DFT results

crystal, space group, system, measured, functional, remark, result
magnesium metasilicate perovskite, -, "point defect V_O (q = 0) (3-fold site), 40-atom cell", -, GGA-PBEsol, -, largest host-atom relaxation distance 0.115 Å
rock salt scandium mononitride, "Fm-3m, cubic", -, "a = 4.44 Å (diffraction), density = 4.21 g/cm³ (cubic, theoretical density)", GGA-PBE, -, unit-cell parameter a 4.506 Å; D_calc 4.280 g/cm3; average nearest-neighbor distance ⟨dNN⟩ 2.253 Å; mean Sc–neighbor distance (6 nearest neighbors) 2.253 Å
NbAl5, "C2/c, monoclinic", "point defect Zn_Al (next to 10 Al and 2 Nb), 1 in 30", -, GGA-PBEsol, -, "unit-cell parameter a 8.686 Å; cell length b 5.014 Å; c 9.296 Å; ⟨dNN⟩ (dopant site, 12-fold coordination) 2.819 Å; lattice volume change on a per-atom basis -0.027 %"
BN, -, "(10-10) film, about 9 Å thick, with In for the outermost B", -, PBE0@PBE, "doubtful: the step to a band edge, which was taken from another method's bands, may not hold here", computed bandgap energy 0.85 eV
TiHf2NbO8, "C2/m, monoclinic", "point defect V_Hf (q = 0), 36-atom cell, from the pure elements", -, DFT-LDA, doubtful, E_form 7.86 eV
ordered Ta1.5Nb0.5VN3, "P3, trigonal", -, -, GGA-PBE, -, cell volume per atom 10.9 Å3/atom
WMoSe3Te, P3m1, "neutral Se-on-Te antisite, 24-atom cell, from the pure elements", -, PET-OMat-S+D3(BJ) (machine-learned potential), -, E_form -0.75 eV
BaSrZrSnO6, "P4_2/mmc, tetragonal", -, -, GGA-PBEsol, -, ΔHf -2.88 eV/atom
Cd2PCl, R3m, "(11-20) surface, 8.6 Å film", -, r2SCAN meta-GGA, -, average nearest-neighbor distance ⟨dNN⟩ 2.500 Å; extent of the slab's atomic coordinates along the surface normal 7.400 Å; separation of the closest pair of atoms 2.418 Å
ordered CdS0.5Se0.5, "P3m1, trigonal", "(11-20) slab, 8.6 Å film", -, PBE+D3(BJ), -, ionization energy 6.06 eV
WSiC2, "P6_3mc, hexagonal", "point defect Bi_Si, 25% Bi", -, revPBE, -, electronic DOS in a window of about ±0.4 eV centered on the Fermi energy 0.339 states/eV per atom
ordered Sn0.5Ge0.5S1.25Se0.75, "Cm, monoclinic", -, -, SevenNet-l3i5 (machine-learned potential), -, bulk modulus K 36 GPa
Na2Li4InSb, "R-3m, rhombohedral", "(10-10) slab, 4.2 Å film", -, MACE-MPA-0 (machine-learned potential), -, specific surface energy 0.45 J m⁻²
LaAlGe, -, "(110) film, about 8 Å thick", -, r2SCAN meta-GGA, -, electronic DOS in a window of about ±0.2 eV centered on the Fermi energy 0.469 states/eV per atom
ordered GeS0.25Te0.75, "Pm, monoclinic", -, -, r2SCAN meta-GGA, -, unit-cell parameter a 4.392 Å; cell length b 4.088 Å; c 12.07 Å
wurtzite AlN, P63mc, "(10-10) surface, 10.8 Å film", -, PBEsol+D3(BJ), doubtful: it includes the strain energy of another functional's geometry, specific surface energy 2.95 J m⁻²
GaAl5N3As3, "P3m1, trigonal", "point defect N_i (q = 0), 48-atom cell, from the pure elements", -, PBE+D4, doubtful: it includes the strain energy of another functional's geometry, E_form 1.94 eV
Fe2P-type Pt2Ge, "P-62m, hexagonal", "(10-10) slab, 5.9 Å film", -, GGA-PBEsol, -, electronic DOS in a window of about ±0.2 eV centered on the Fermi energy 0.497 states/eV per atom
alpha-PbO2-type titania, -, "(001) slab, 9.8 Å film", "TiO2 (rutile, P42/mnm): mean surface energy = 2.2 J/m² (surface enthalpy)", WC, doubtful: it includes the strain energy of another functional's geometry, specific surface energy 1.15 J m⁻²
Ba2ZnTeO6, "I4/mmm, tetragonal", "point defect Rb_Ba, 1 in 6", -, PET-OMat-S (machine-learned potential), -, ΔE_sub 4.49 eV
ordered KTa0.5Nb0.5O3, "P4/mmm, tetragonal", "point defect K_i (q = 0), 30-atom cell, from the pure elements", -, SevenNet-l3i5+D3(BJ) (machine-learned potential), -, E_form 3.94 eV
tetragonal WSi2, I4/mmm, "(101) surface, 9.0 Å film", WSi2 (I4/mmm): work function = 4.62 eV, GGA-PBE, -, vacuum work function 5.01 eV
Ba2Pd7Hg3O14, "C2/m, monoclinic", "point defect Pt_Pd (site 4 of 4), 1 in 7", -, GGA-PBE, -, ΔE_sub -0.20 eV
NbS2Cl2, "C2/m, monoclinic", "point defect V_Cl (q = 0), 30-atom cell, from the pure elements", -, PBE+D3(BJ), -, E_form 3.10 eV
alpha-diplatinum silicide, -, "(100) slab, 9.9 Å film", -, GGA-PBE, doubtful, electronic DOS in a window of about ±0.2 eV centered on the Fermi energy 0.443 states/eV per atom
CaCdZn2O4, "Amm2, orthorhombic", -, -, GGA-PBEsol, doubtful, static εr 9.8
Cd4Te3Se, P-43m, -, -, GGA-PBE, -, GH 13.63 GPa; Hill-averaged Young's modulus 36.48 GPa; energy relative to the composition-weighted average of CdTe and CdSe in their F-43m forms 9.633 meV per atom; VRH Poisson's ratio 0.338; longitudinal sound speed in the polycrystalline material 3.192 km/s; polycrystalline transverse sound velocity 1.578 km/s
Ta2WMo2C5, "P3m1, trigonal", "point defect Bi_W, 1 in 4", -, PET-OMat-S (machine-learned potential), -, ΔE_sub 7.68 eV
MgSc4CdAl2, R-3m, "Li substituting for Mg, 1 in 4", -, r2SCAN meta-GGA, -, ΔE_sub 0.17 eV
HfRuP, "P31m, trigonal", -, -, GGA-PBEsol, -, electronic DOS in a window of about ±0.4 eV centered on the Fermi energy 0.495 states/eV per atom
ordered Ta0.25Nb0.75S2, -, two-dimensional (2D) nanosheet, -, r2SCAN meta-GGA, -, average nearest-neighbor distance ⟨dNN⟩ 2.463 Å; separation of the outermost nuclei along the surface normal 3.200 Å; unit-cell parameter a 6.704 Å; mean Ta–neighbor distance (6 nearest neighbors) 2.469 Å; mean Nb–neighbor distance (6 nearest neighbors) 2.483 Å
TiZrCN, "P4/mmm, tetragonal", -, -, GGA-PBEsol, without LO-TO splitting, maximum zone-center phonon frequency (no LO-TO splitting) 614 1/cm